Task: estimate the DFT (r2SCAN) result for Rb2KBiF6 (Fm-3m).
Answer: volume 21.3 Å³ per atom
In the lab, it shows a volume of 20.56 Å³/atom (diffraction).

Task: estimate the DFT (r2SCAN) result for BiAgPd<sub>3</sub> (P2<sub>1</sub>/m).
Answer: volume 17.3 Å³ per atom

Q: What does r²SCAN+U+rVV10 give for VLi<sub>2</sub>I<sub>4</sub> (Cmmm)?
A: The volume is 29.4 Å³ per atom.

Task: estimate the DFT (r2SCAN) result for Mn<sub>5</sub>MgP<sub>3</sub> (Cmcm).
Answer: volume 15.3 Å³ per atom

Task: estimate the DFT (r2SCAN) result for barium fluoride phosphate (P6<sub>3</sub>/m).
Answer: volume 16.6 Å³ per atom

Q: What does r²SCAN+rVV10 give for C<sub>12</sub>H<sub>38</sub>B<sub>4</sub>N<sub>2</sub>O<sub>6</sub> (P-1)?
A: The volume is 7.8 Å³ per atom.

Q: What does DFT (r2SCAN) give for PtBa<sub>8</sub>Si<sub>2</sub>O<sub>14</sub> (C2/m)?
A: The volume is 16.9 Å³ per atom.

Q: What does r²SCAN+U give for PuU<sub>3</sub>Rb<sub>4</sub>O<sub>12</sub> (I4/mmm)?
A: The volume is 16.3 Å³ per atom.

Q: What does DFT (r2SCAN) give for Cu<sub>4</sub>Pd<sub>3</sub>Ti<sub>4</sub> (Immm)?
A: The volume is 14.1 Å³ per atom.

Task: estimate the DFT (r2SCAN) result for VPd3Pt2 (Cmmm).
Answer: volume 14.8 Å³ per atom

Q: What does r²SCAN+U give for MoCrLaO<sub>6</sub> (P-31c)?
A: The volume is 13.2 Å³ per atom.

Task: estimate the DFT (r2SCAN) result for InPdBa (C2/m).
Answer: volume 29.4 Å³ per atom

Task: estimate the DFT (r2SCAN) result for RuMnCrSb (F-43m).
Answer: volume 15.3 Å³ per atom

Q: What does DFT (r2SCAN) give for FrCa(CO3)F (P-62m)?
A: The volume is 16.6 Å³ per atom.

Task: estimate the r²SCAN+rVV10 result for RbTaOBr2Cl2 (C2).
Answer: volume 26.8 Å³ per atom

Task: estimate the DFT (r2SCAN) result for Lu<sub>2</sub>BaO<sub>4</sub> (Cmcm).
Answer: volume 15.0 Å³ per atom

Task: estimate the DFT (r2SCAN) result for Rh<sub>2</sub>RuY<sub>5</sub> (Pbam).
Answer: volume 23.9 Å³ per atom

Q: What does DFT (r2SCAN) give for ZnMnSnS4 (Imma)?
A: The volume is 20.5 Å³ per atom.

Q: What does DFT (r2SCAN) give for Rh3PdGe4 (Pm)?
A: The volume is 15.4 Å³ per atom.

Task: estimate the DFT (r2SCAN) result for CuRh<sub>3</sub>Y<sub>2</sub> (R-3m).
Answer: volume 17.2 Å³ per atom

Q: What does DFT (r2SCAN) give for Au<sub>6</sub>HfY<sub>2</sub> (C2/m)?
A: The volume is 20.3 Å³ per atom.

Q: What does DFT (r2SCAN) give for Ag<sub>2</sub>Pd<sub>5</sub>Mg (I4/mmm)?
A: The volume is 15.6 Å³ per atom.

Task: estimate the r²SCAN+rVV10 result for C<sub>9</sub>H<sub>6</sub>S<sub>2</sub> (P-1).
Answer: volume 11.2 Å³ per atom
In the lab, C9H6S2 (P-1) shows a volume of 11.48 Å³/atom (90 K, diffraction).

Task: estimate the r²SCAN+rVV10 result for BiN<sub>2</sub>F<sub>3</sub> (P2<sub>1</sub>/m).
Answer: volume 17.5 Å³ per atom